When CsCoCl3 (R-3m) (on the lattice of CsMnCl3) is calculated with GGA-PBEsol, the largest spin moment on one atom is 2.492 μB. In experiments on unstrained CsCoCl3 (phase not stated), the ordered moment is 3 μB (powder, for Co, 4.2 K, neutron diffraction).
We ran GGA-PBEsol on Zn2SSe (#156) (at 0.5 GPa) and found that its lattice constant a is 3.872 Å, its lattice constant c is 6.366 Å, its density is 4.858 g/cm³, its mean distance to the nearest neighbour is 2.347 Å, its shortest distance from Zn to its first shell of neighbours is 2.316 Å and its longest distance from Zn to its first shell of neighbours is 2.440 Å.
We ran GGA-PBE on disodium sulfide (#194) (at 8 GPa) and found that its lattice constant a is 4.481 Å, its lattice constant c is 5.895 Å, its density is 2.528 g/cm³, its mean distance to the nearest neighbour is 2.707 Å, its shortest distance from S to its first shell of neighbours is 2.587 Å and its longest distance from S to its first shell of neighbours is 2.587 Å. Experiment gives Na2S (Fm-3m) at ambient pressure a density of 1.9 g/cm³.
We ran GGA-PBEsol on ErS2 (P4/nmm) (remark: doubtful) and found that its density of states within about 0.2 eV of the Fermi level is 1.176 states/eV per atom and its spin polarisation near the Fermi level is -87.64 %.
When CaAg (#63) is calculated with r²SCAN, the volume is 26.9 Å³ per atom. When CaAg (Cmcm) is measured, the volume is 27.05 Å³/atom (diffraction).
When Pt5RuGe2Si (#6) is calculated with GGA-PBE, the volume is 15.5 Å³ per atom.
We ran MACE-MPA-0 (machine-learned potential) on BaNbPO2 (#123) and found that its lowest optical phonon at the zone centre (negative if imaginary) is -276.8 cm⁻¹.
When WMo (#65) (+1.5% uniaxial strain along [001]) is calculated with LAK, the density of states within about 0.2 eV of the Fermi level is 0.442 states/eV per atom, the mean Fermi velocity is 8.225 10⁵ m/s and the uniaxial stress, positive in tension is 5.189 GPa.
We ran GGA-PBEsol on Y7AlN8 (#8) and found that its formation energy is -1.60 eV per atom.
We ran r²SCAN on MgHg4S5 (#119) (on the lattice of CdHg4S5) and found that its bulk modulus is 53 GPa.
When ZrSn3S8 (R-3m) is calculated with r²SCAN, the lowest optical phonon at the zone centre (negative if imaginary) is 25.61 cm⁻¹.
When TaMoSn2S8 (Pmm2) (+1% biaxial strain in the (010) plane, other dimensions held) is calculated with rev-vdW-DF2 (remark: doubtful: it relaxed to a cell whose proportions differ from the given one's by over 8%), the calculated band gap is 0.00 eV.